LDA+U, by the generalised Bloch theorem run on TbMnO₃ (Pnma, no. 62) finished: GBT spin-spiral energy gain ΔE vs. the lowest collinear state = 0.0 meV per magnetic atom
PBEsol run on RuO₂ (P4₂/mnm, no. 136) finished: ρ = 7.17 g/cc, energy relative to competing phases = -193 meV/atom, electronic density of states at the Fermi level N(EF) = 0.57 per eV per atom [measured: density 6.97 g/cm³ (rutile)]
r2SCAN+U run on NaFe3O5 (Pnnm) finished: G-modulus = 64 GPa, tensile modulus = 164 GPa
r2SCAN run on Y₂Ge₃N₄ (Pma2, no. 28) finished: volume = 15 Å3/atom
PBEsol+DMFT at 600 K, paramagnetic run on NiFeGaO₄ (Imma, no. 74) finished: largest single-axis instantaneous local moment from dynamical mean-field theory = 4.77 μ_B, largest long-lived local moment of the paramagnet along a single axis from dynamical mean-field theory = 4.75 μ_B, paramagnetic DFT+DMFT gap = 4.2 eV
r2SCAN+rVV10 run on Ru₂WO₇ (P1̄, no. 2) finished: volume = 11 Å3/atom
r2SCAN run on SnSi6 (Cmmm) finished: ρ = 3.21 g/cc, energy relative to competing phases = 50 meV/atom, cohesive energy (E_coh) = 4.42 eV atom⁻¹, electronic density of states at the Fermi level N(EF) = 0.10 per eV per atom
r2SCAN run on CaCoCrVSe6 (P1) finished: formation energy from the elements = -1.0 eV atom⁻¹
HSE06+D3 run on NiTe₃O₈ (Ia3̄, no. 206) finished: volume = 12 Å3/atom
r2SCAN run on BeO (Fm-3m) finished: volume = 6 Å3/atom [measured: BeO (P63mc): volume 6.90 Å³/atom (diffraction)]
r2SCAN run on ScTa₃N₆ (F4̄3m, no. 216) finished: formation energy from the elements = -1.2 eV atom⁻¹
r2SCAN run on NiGa₂ZrN₄ (R3̄m, no. 166) finished: volume = 11 Å3/atom
G0W0 with spin-orbit coupling run on ordered InSe₀.₅S₀.₅ (P3m1, no. 156) finished: calculated band-gap energy = 1.4 eV
r2SCAN run on AgZn₃O₄ (P4₂/mmc, no. 131) finished: maximum atomic magnetic moment μ_max = 0.38 μ_B, spontaneous magnetization = 0.00 T, ferromagnetic stabilization energy relative to the lowest competing magnetic order = -23 meV per magnetic atom
rev-vdW-DF2 run on SnGeS3 (Pnma) finished: formation energy from the elements = -0.4 eV atom⁻¹
r2SCAN+rVV10 run on quaternary Heusler FeCoRuSi finished: formation energy from the elements = -0.4 eV atom⁻¹
r2SCAN run on Ti5Cu8Ga3 (Pm-3m) finished: G-modulus = 44.6 GPa, tensile modulus = 122 GPa
r2SCAN+rVV10 run on ZnVS3 (C2221) finished: volume = 20 Å3/atom
r2SCAN+rVV10 run on In4As2Se3 (C2) finished: formation energy from the elements = -0.5 eV atom⁻¹
r2SCAN run on SnPO₃Cl₃ (P1̄, no. 2) finished: V_avg (vs. Li, lower cutoff 1.5 V) = 2.74 V, gravimetric Li capacity (1.5 V lower cut-off) = 463 mAh/g, volumetric change when discharged against lithium to a 1.5 V cut-off = -9 %, fraction of the capacity that full reduction of Sn could account for = 76 %
r2SCAN run on Ni₃RhSi₄ (Pm, no. 6) finished: formation energy from the elements = -0.6 eV atom⁻¹
r2SCAN run on BaOs₂O₆ (Fm3̄m, no. 225) finished: bulk modulus = 219 GPa
r2SCAN run on cubic BAs (F-43m) finished: G-modulus = 137 GPa, tensile modulus = 310 GPa [measured: shear modulus 128 GPa (cubic), Young's modulus 388 GPa (cubic, single crystal)]
r2SCAN+rVV10 run on LaSbTe₃ (P2₁/m, no. 11) finished: calculated band-gap energy = 0.0 eV